DFT results

Ni<sub>3</sub>RuLa<sub>4</sub> (space group Pmm2, no. 25)
functional: hybrid DFT (HSE06)
remark: doubtful: it relaxed to a cell whose proportions differ from the given one's by over 8%
formation energy: -0.3 eV/atom

TiIn<sub>2</sub>KCl<sub>6</sub> (space group R3, no. 146), uniaxial [1-100] strain of -2%
functional: DFT (r2SCAN)
calculated bandgap: 0.0 eV

C<sub>10</sub>H<sub>8</sub>ClP<sub>3</sub> (space group P-1, no. 2)
functional: r2SCAN+D3(BJ)
density: 1.494 g/cc
mean nearest-neighbour (NN) spacing: 1.260 Å
cell parameter a: 4.196 Å
b: 11.74 Å
unit cell dimension c: 12.33 Å
average distance from the P site to its first coordination shell: 1.671 Å

Ca2Sc3S6 (space group C2/m)
functional: MACE-MPA-0 (machine-learned potential)
volume: 22 Å³ per atom

InScY<sub>2</sub>N (space group P4/mmm, no. 123)
functional: hybrid DFT (HSE06)
remark: doubtful: it includes the strain energy of another functional's geometry
formation energy: -1.2 eV/atom

SnZnAg<sub>2</sub>Ba (space group Imm2, no. 44)
functional: WC
remark: doubtful: it includes the strain energy of another functional's geometry
formation energy: -0.3 eV/atom

Ni<sub>2</sub>Mn (space group P2<sub>1</sub>/m, no. 11)
functional: DFT (PBEsol)
bulk modulus B: 191 GPa

Al<sub>4</sub>Pd<sub>5</sub>Mg (space group P4/mmm, no. 123)
functional: SevenNet-0 (machine-learned potential)
formation energy: -0.9 eV/atom

Ir3CuAl4 (space group I4/mmm), I4/mmm order with 42% unlike pairs
functional: HSEsol
DOS near E<sub>F</sub> (about ±0.4 eV): 0.189 states/eV per atom

AgGdOSe (space group P4/nmm, no. 129)
functional: DFT (PBEsol)
formation energy: -2.0 eV/atom

MgMoN2 (space group R-3m)
functional: SevenNet-0 (machine-learned potential)
bulk modulus B: 320 GPa

indium disilicate (space group P2<sub>1</sub>/c, no. 14)
functional: DFT (PBEsol)
volume: 12 Å³ per atom
expt.: In2Si2O7 (C2/m): volume 11.89 Å³/atom (300 K, diffraction)